First-principles data

C₆H₆Al₂F₂O₄ (P1̄) was studied in SevenNet-0+D3(BJ) (machine-learned potential), where its bulk modulus equals 28 GPa.

Within DFT (PBEsol), Co₂CrNNi (P4/mmm) is found to have a cell volume per atom of 10.0 Å^3/atom.

GeMoV₂ (Ama2) was studied in DFT (r2SCAN), where its reflectivity R(λ = 589 nm) equals 60.84 %, its index of refraction n for 589 nm light equals 4.353, its 589 nm extinction coefficient equals 3.975, its index of refraction n for 193 nm light equals 1.725 and its 193 nm extinction coefficient equals 2.401.

Al₃Rh₂ (Fddd) was studied in DFT (r2SCAN), where its formation energy per atom equals -0.91 eV per atom.

Within DFT (LDA), C₄H₄FN₃O (P2₁/c) is found to have a conduction-band effective mass of 3.28 m_0.

Ba₄BiOP (I4mm) was studied in SCAN, where its theoretical electronic band gap equals 0.77 eV.

C₆H₁₆ClN (P31c) was studied in HSE06+D3(BJ), where its theoretical electronic band gap equals 7.12 eV.

In experiments on unstrained Ba2FeMoO6 (Fm-3m), the ordered moment is 4.1 μB (for Fe, 10 K, neutron powder diffraction). double perovskite Ba₂FeMoO₆ (under biaxial strain of -1.6% in the (110) plane) was studied in DFT (PBEsol), where its density of electronic states g(E) within roughly 0.2 eV on either side of the Fermi level equals 0.181 states/eV per atom, its spin polarisation near the Fermi level equals -99.80 %, its maximum local spin moment equals 3.683 Bohr magnetons, its strain energy Es equals 6.726 meV atom⁻¹ and its mean biaxial stress (tension positive) equals -5.089 GPa.

Fe₂MgPd₉ (P4/mmm) was studied in DFT (PBEsol), where its total magnetic moment per atom equals 0.69 μB per atom.

Within PET-MAD-S 1.6 (machine-learned potential), MgPb₄SSe₄ (I4/m) is found to have a cell volume per atom of 27.4 Å^3/atom.

Within PET-OMat-S (machine-learned potential), Ca₅Ga₂P₄ (Cmce) is found to have a cell volume per atom of 27.5 Å^3/atom.

YZnSn2 (P4/nmm) (+3.6% uniaxial strain along [100]) was studied in vdW-DF3-opt2, where its density of electronic states g(E) within roughly 0.2 eV on either side of the Fermi level equals 0.418 states/eV per atom.

Co₅Ir₂ (R3̄m) was studied in PET-OMat-S (machine-learned potential), where its bulk modulus equals 215 GPa.

ZrRhPdAg (Pmmm) (on the lattice of ZrRhPdCu) was studied in DFT (PBEsol), where its theoretical electronic band gap equals 0.00 eV.

Within hybrid DFT (HSE06), CdMgO₆Zn₄ (P3) (remark: doubtful: it includes the strain energy of another functional's geometry) is found to have a formation energy per atom of -1.66 eV per atom.

Li₂PbS₂Se₂Sn (P4̄2₁m) was studied in HLE16, where its conduction-band effective mass equals 3.17 m_0.